First-principles data

DFT (r2SCAN) gives MnSb2 [I4/mcm, no. 140] a min. optical phonon freq. at Γ (imag. as negative) of 41.52 1/cm.
DFT (PBEsol) gives MgTeO4 [I-4, no. 82] a C33 of 12.64 GPa, a C44 of 4.38 GPa and a Poisson's ratio (Voigt–Reuss–Hill average) of 0.271.
PET-OMat-S (machine-learned potential) predicts that SiC [C2/m] has a min. optical phonon freq. at Γ (imag. as negative) of 221.2 1/cm.
SevenNet-0 (machine-learned potential) gives Sr4SbBiO [I4mm, no. 107] (at the lattice parameters of Ba4SbBiO) a min. optical phonon freq. at Γ (imag. as negative) of 14.97 1/cm.
DFT (r2SCAN) gives BaAl2Zn2 [I4/mmm, no. 139] a bulk modulus of 53 GPa.
DFT (r2SCAN) gives antiperovskite Ce3InN (remark: doubtful) a mean atomic volume of 24.8 Å³ per atom.
WC predicts that HfZrRu2As2 [P-4m2] (remark: doubtful: it includes the strain energy of another functional's geometry) has an E_f of -0.56 eV per atom.
PBEsol+DMFT gives VPd [Pmma] (-0.75% uniaxial strain along [100]) a highest long-lived on-site d-electron moment in the paramagnetic (PM) phase of 0.769 μ_B, a largest instantaneous d-shell magnetic moment of 2.111 μ_B and a quasiparticle mass renormalization of 1.701.
DFT (LDA) gives CaRhAl4Si2 [P4/mmm, no. 123] an average DOS within approximately ±0.2 eV of the Fermi level of 0.199 states/eV per atom.
In the lab, WCo3 (P63/mmc) shows a volume of 11.69 Å³/atom (diffraction). HSEsol gives D019 WCo3 [P63/mmc] (remark: doubtful) a mean atomic volume of 11.2 Å³ per atom.
r²SCAN+D3(BJ) gives HfTeHBr [Cm, no. 8] a mean atomic volume of 20.8 Å³ per atom.
DFT (r2SCAN) predicts that MgZn2S3 [I-4m2, no. 119] has a calculated band gap of 3.06 eV.
HISS+SOC predicts that SrLiAs [P-6m2, no. 187] has a calculated band gap of 1.36 eV.
PBEsol0 predicts that ThOsH6 [R-3m] (at 2 GPa) (remark: without LO-TO splitting) has a highest-frequency Γ mode without LO–TO splitting of 2150 1/cm.
PET-OMAD-S (machine-learned potential) predicts that Hf2VMo2 [R-3m, no. 166] (+3.6% strain along [11-20], no Poisson relaxation) has a min. optical phonon freq. at Γ (imag. as negative) of 118.7 1/cm.
TASK gives SrMoF6 [R-3, no. 148] an average DOS within approximately ±0.2 eV of the Fermi level of 1.004 states/eV per atom, a spin polarization near EF of 100 % and a largest local spin magnetic moment μ_spin of 1.859 μ_B.
When AlWO4 (C2/m) is measured, the volume is 9.78 Å³/atom (diffraction). DFT (PBEsol) gives AlWO4 [Cmmm, no. 65] a mean atomic volume of 9.9 Å³ per atom.
DFT (r2SCAN) predicts that Zr3VCo2 [Fmm2] has an avg. distance from Zr to its 15 NNs of 3.061 Å.
hybrid DFT (HSE06) gives PtGeSi [Imm2] a min. optical phonon freq. at Γ (imag. as negative) of -58.07 1/cm.
HISS predicts that KRbLaYS4 [P2/m, no. 10] has a harmonic mean of the directional hole effective masses of 0.662 m_0, a G_Hill of 26.62 GPa, an E_VRH of 66.48 GPa, a maximum zone-centre vibrational frequency of the computational cell of 278.7 1/cm, a Poisson's ratio (Voigt–Reuss–Hill average) of 0.248 and a longitudinal sound velocity vl (polycrystalline) of 4.751 km/s.
DFT (PBEsol) gives KScZr2O6 [Imm2, no. 44] an E_f of -3.18 eV per atom.
r²SCAN+D3(BJ) gives SnSiO4 [I-4] a calculated lowest direct band-gap energy E_dir of 4.238 eV.
DFT (LDA) gives Hf2CS [R3m, no. 160] a mean atomic volume of 14.1 Å³ per atom.
hybrid DFT (HSE06) gives CaPt3Cu2 [P6/mmm, no. 191] a min. optical phonon freq. at Γ (imag. as negative) of 50.91 1/cm.
DFT (r2SCAN) gives Ca2MoInN [P4/mmm, no. 123] an average DOS within approximately ±0.2 eV of the Fermi level of 0.485 states/eV per atom and a spin polarization near EF of -53.06 %.
hybrid DFT (HSE06) predicts that SrNiAuAg [R3m, no. 160] (remark: without LO-TO splitting) has a highest-frequency Γ mode without LO–TO splitting of 195 1/cm.
GFN1-xTB (tight binding) gives GeBi4Te7 [P-3m1, no. 164] (ε_[11-20] = -2.4%, uniaxial) (remark: without LO-TO splitting) a highest-frequency Γ mode without LO–TO splitting of 197 1/cm.
r²SCAN+D3(BJ) predicts that CuScAl4O8 [R3m, no. 160] (remark: doubtful) has a harmonic mean of the directional hole effective masses of 5.921 m_0.
DFT (LDA) predicts that VNi5 [F-43m] has an average DOS within approximately ±0.2 eV of the Fermi level of 0.789 states/eV per atom.
PET-MAD-S 1.6 (machine-learned potential) gives AuCu4Sn [F-43m, no. 216] a mean atomic volume of 14.2 Å³ per atom.
DD-RSH-CAM predicts that AlCl3 [R-3, no. 148] has a calculated lowest direct band-gap energy E_dir of 9.041 eV.
DFT (PBEsol) gives AgPdSn2 [P4/mmm, no. 123] a mean atomic volume of 19.8 Å³ per atom.